DFT results

Calculations on an arsenic atom occupying a germanium lattice site (As_{Ge}) in scheelite-type HfGeO4 (25% As substitution) with SCAN+rVV10 yield a theoretical maximum bandgap in the neighbourhood of the Fermi energy of 2.310 eV and a theoretical HOMO-LUMO energy gap ΔEHL of 0.785 eV.

Calculations on CdO in I4/mcm with LDA yield an atomic volume of 16.8 Å³/atom. Measurements on CdO (Fm-3m) find a volume of 12.95 Å³/atom (diffraction).

With r²SCAN, we obtain for a neutral vacancy on the antimony sublattice (V_{Sb}) (next to 2 Al and 4 Ga) in GaAlAsSb in Pmm2 (24-site supercell) a mean radial shift ⟨Δr⟩ of the defect's first neighbours (negative if inward) of -0.493 Å and a greatest distance moved by any host atom of 0.998 Å.

Calculations on LaNiRuAl2 in P4/nmm with MGGAC yield a DOS within ~0.4 eV of EF of 0.653 states/eV per atom.

With PBEsol+DMFT, we obtain for Ti2CPb in C2/m a maximum dynamically screened moment of a d shell in the paramagnetic state of 0.131 μ_B, a largest instantaneous d-electron local moment of 1.580 μ_B and a QP mass enhancement of 1.142.

Calculations on a tin atom occupying an aluminum lattice site (Sn_{Al}) in Sc3InAl2N6 in Pmmm (sublattice concentration 1/8) with vdW-DF2 (remark: doubtful: it includes the strain energy of another functional's geometry) yield a substitution energy of 4.70 eV.

With HSE06, we obtain for ZnTiNb2O8 in P2 a theoretical maximum bandgap in the neighbourhood of the Fermi energy of 4.223 eV and a theoretical HOMO-LUMO energy gap ΔEHL of 4.223 eV.

Calculations on Y4HfN5 in I4/m with optPBE-vdW yield a DOS within ~0.2 eV of EF of 0.142 states/eV per atom.

Calculations on a (010) slab of Ga5P3As2 in Imm2 (9.8 Å thick) with HSE06 yield an E_vac − E_CBM of 4.03 eV.

Calculations on In2Sn7 in P-31m with PBEsol yield an incompressibility of 52 GPa.

Calculations on a hafnium atom occupying a zirconium lattice site (Hf_{Zr}) in ZrAuIn in P6_3mc (sublattice concentration 1/12) with r²SCAN yield a DOS within ~0.4 eV of EF of 0.293 states/eV per atom.

With r²SCAN+D4, we obtain for a selenium atom occupying a bromine lattice site (Se_{Br}) in Tl2O2ClBr in Pmm2 (sublattice concentration 1/4) a substitution energy of 1.97 eV.

With HISS, we obtain for IrPd3As8 in R-3 a DOS within ~0.4 eV of EF of 0.251 states/eV per atom.

With HSEsol, we obtain for a (001) slab of Ba4InO (ca. 9 Å thick, in the ordered crystal's own setting, outermost Ba sites occupied by Pb) an electron work function of 2.37 eV.

Calculations on a (001) slab of westerveldite (FeAs) (11.8 Å thick) with r²SCAN (remark: not the ground state; doubtful: it includes the strain energy of another functional's geometry) yield a specific surface energy of 1.02 J/m^2.

Calculations on Ca substituting for Zr in BaZrO3 in I4/mcm (8.33% Ca) with PBEsol (remark: doubtful: the moment doesn't fit the electron count, so bands are partly filled on this k-mesh) yield a theoretical maximum bandgap in the neighbourhood of the Fermi energy of 3.465 eV and a theoretical HOMO-LUMO energy gap ΔEHL of 0.000 eV. When undoped BaZrO3 (perovskite, Pm-3m) is measured, the band gap is 5.0 eV (powder, optical spectroscopy).